Task: estimate the GGA-PBE result for RbCa2AsSe [I-4m2] (remark: doubtful).
Answer: εs 11.2

Q: What does GGA-PBE give for ZrO2 [P42/nmc] (+3% biaxial strain in the (001) plane)?
A: The lowest ω_opt(Γ) (< 0 if imaginary) is -62.70 cm-1, the ⟨ε∞⟩ is 5.566, the n∞ (orientational average) is 2.359 and the birefringence Δn (ne − no) is -0.233.
Experimentally, ZrO2 (tetragonal, P42/nmc) has a refractive index of 2.05 (film, visible region, approximate). Experimentally, unstrained ZrO2 (baddeleyite, P21/c) has a size of the birefringence of 0.07 (single crystal, at 589 nm). Experimentally, unstrained ZrO2 (tetragonal, P42/nmc) has an electronic permittivity of 4.9 (average over directions).

Task: estimate the GGA-PBEsol result for Pb2AsTaO6 [Amm2] (-1% uniaxial strain along [001]).
Answer: strain-induced change in total energy 0.451 meV per atom and uniaxial normal stress (compression negative) -0.672 GPa

Q: What does rVV10 give for Ge2C3 [R3m] (at 8 GPa)?
A: The volume is 10.8 Å^3/atom.

Task: estimate the GGA-PBEsol result for CuCrO2 (copper chromium oxide) [C2/m] (+1% biaxial strain in the (001) plane).
Answer: maximum distance from Cr to its first-shell neighbors 1.980 Å and εzz (z normal to the (001) plane) -0.618 %

Task: estimate the GGA-PBE result for ordered K0.5Na0.5ZnF3 [Fm-3m] (+1.5% uniaxial strain along [001]).
Answer: strain-induced change in total energy 0.703 meV per atom and uniaxial normal stress (compression negative) 1.371 GPa

Q: What does PBE+D3(BJ) give for WSTe [R3m] (at 4 GPa)?
A: The mh* (harmonic average over directions) is 0.687 mₑ.

Q: What does GGA-PBEsol give for HgCl (mercury chloride) [I41/amd] (remark: doubtful)?
A: The mean density of states in a window of roughly ±0.2 eV centred on EF is 0.390 states/eV per atom.

Q: What does GGA-PBE give for ScAlGa6O12 (scandium aluminum gallium oxide) [P1] (-0.75% biaxial strain in the (001) plane)?
A: The unit-cell edge length a is 6.163 Å, the b is 6.339 Å, the c-axis lattice parameter is 6.729 Å, the ρ is 5.154 g/cc, the ⟨dNN⟩ is 1.877 Å and the minimum distance from Ga to its nearest neighbors is 1.857 Å.

Q: What does SevenNet-0+D3(BJ) (machine-learned potential) give for Ca3Ga2O5Cl2 [I4/mmm]?
A: The E_form is -2.51 eV atom⁻¹.

Task: estimate the HSE result for HfZr2SiO8 [Amm2].
Answer: computed energy gap 5.13 eV

Task: estimate the MACE-MPA-0 (machine-learned potential) result for La2Ti2O5S [P4/mmm] (remark: without LO-TO splitting).
Answer: highest Γ-point phonon frequency 573 cm-1

Task: estimate the PBE+D3(BJ) result for VWS4 (vanadium tungsten sulfide) [P-6m2].
Answer: magnetization M 0.12 μB per atom

Task: estimate the PBE+D3(BJ) result for intermetallic Au2AgIn2 [P3m1] (at 2 GPa).
Answer: volumetric change -2.665 %

Q: What does GGA-PBE give for ZnGe2HfO5 [P3m1]?
A: The computed energy gap is 0.33 eV.

Q: What does HSE06@PBE give for HfZr2O6 (hafnium zirconium oxide) [Immm]?
A: The computed smallest valence-to-conduction band gap at the same k-point is 5.571 eV.

Q: What does r2SCANh give for Ga2AlSb3 [P3m1] (P3m1 order with 33% unlike pairs)?
A: The computed smallest valence-to-conduction band gap at the same k-point is 0.750 eV.

Task: estimate the MACE-MPA-0 (machine-learned potential) result for ordered HgS0.25Se0.5Te0.25 [P3m1].
Answer: single-crystal elastic constant C44 11.64 GPa, ν_VRH 0.348, longitudinal wave speed cL in a polycrystal 2.781 km/s, transverse wave speed cT in a polycrystalline solid 1.341 km/s and θD from elastic constants 142.0 K

Task: estimate the GGA-PBEsol result for intermetallic TaW [Cmmm] (-4.5% uniaxial strain along [010], other dimensions held).
Answer: computed energy gap 0.00 eV

Q: What does GGA-PBE give for Sr2RuSnO6 (strontium ruthenium tin oxide) [C2/m] (+2% uniaxial strain along [001])?
A: The volume is 13.3 Å^3/atom.

Task: estimate the r2SCAN+D3(BJ) result for TiPt3SSe7 [Pm] (at 3 GPa).
Answer: unit-cell edge length a 6.230 Å, b 3.636 Å, c-axis lattice parameter 10.49 Å, ρ 8.508 g/cc, ⟨dNN⟩ 2.457 Å and minimum distance from Se to its nearest neighbors 2.476 Å

Q: What does GGA-PBEsol give for In2GaAl2P5 [R3m] (-1% biaxial strain in the (10-10) plane) (remark: doubtful)?
A: The electron effective mass m* is 0.14 mₑ.

Task: estimate the DFT-LDA result for delta-WN [P-6m2] (+1% biaxial strain in the (0001) plane).
Answer: volume 10.0 Å^3/atom
Experimentally, unstrained WN (P-6m2) has a volume of 10.23 Å³/atom (diffraction).

Q: What does HSE06@PBE give for thortveitite-type In2Si2O7 (+2.4% uniaxial strain along [100])?
A: The computed energy gap is 4.59 eV.